First-principles data

When the (11-20) facet of ZnSiP<sub>2</sub> in R3m, No. 160 (d<sub>slab</sub> = 3.8 Å) is calculated with PBE, the ionization energy is 5.83 eV.

We ran PET-OMAD-S (machine-learned potential) on the (1 0 0) facet of CuBiOTe in P4/nmm, No. 129 (d<sub>slab</sub> = 8.0 Å) and found that its E<sub>surf</sub> is 0.40 J m⁻².

We ran WC on the (1 0 0) facet of orthorhombic MgGeN<sub>2</sub> in Pna2<sub>1</sub>, No. 33 (d<sub>slab</sub> = 13.7 Å) and found that its electron affinity χ is 3.11 eV.

When GaAl<sub>5</sub>As<sub>2</sub>P<sub>4</sub> in Pm, No. 6 is calculated with GFN1-xTB (tight binding), the G<sub>H</sub> is 35.32 GPa, the modulus of elasticity (Hill average) is 90.53 GPa, the maximum phonon frequency at Γ (simulation cell) is 418.7 1/cm and the ΔE<sub>mix</sub> vs. Pmm2 GaAl<sub>5</sub>As<sub>6</sub> and Pmm2 GaAl<sub>5</sub>P<sub>6</sub> is -26.48 meV/atom.

When a substitutional Nb impurity at the Ge site (site 2 of 2) in ZrGe<sub>3</sub>O<sub>8</sub> in Immm, No. 71 (sublattice concentration 1/6) is calculated with r2SCAN, the total spin moment m<sub>s</sub> of the cell is 0.958 μ_B and the largest on-site spin moment is 0.693 μ_B.

When the α-CdSO4(100) surface (16.4-Å-thick slab) is calculated with PBE+D3(BJ), the electron affinity χ is 4.62 eV.

We ran PBEsol on the (100) surface of La2Sb in I4/mmm (9.1 Å film) and found that its DOS near E<sub>F</sub> (about ±0.2 eV) is 1.323 states/eV per atom.

When the (1 1 0) facet of chalcopyrite CuAlS<sub>2</sub> in I-42d, No. 122 (d<sub>slab</sub> = 7.5 Å) is calculated with PBE, the calculated band gap is 1.79 eV. Experimentally, bulk CuAlS2 (I-42d) has a band gap of 3.49 eV (300 K, optical).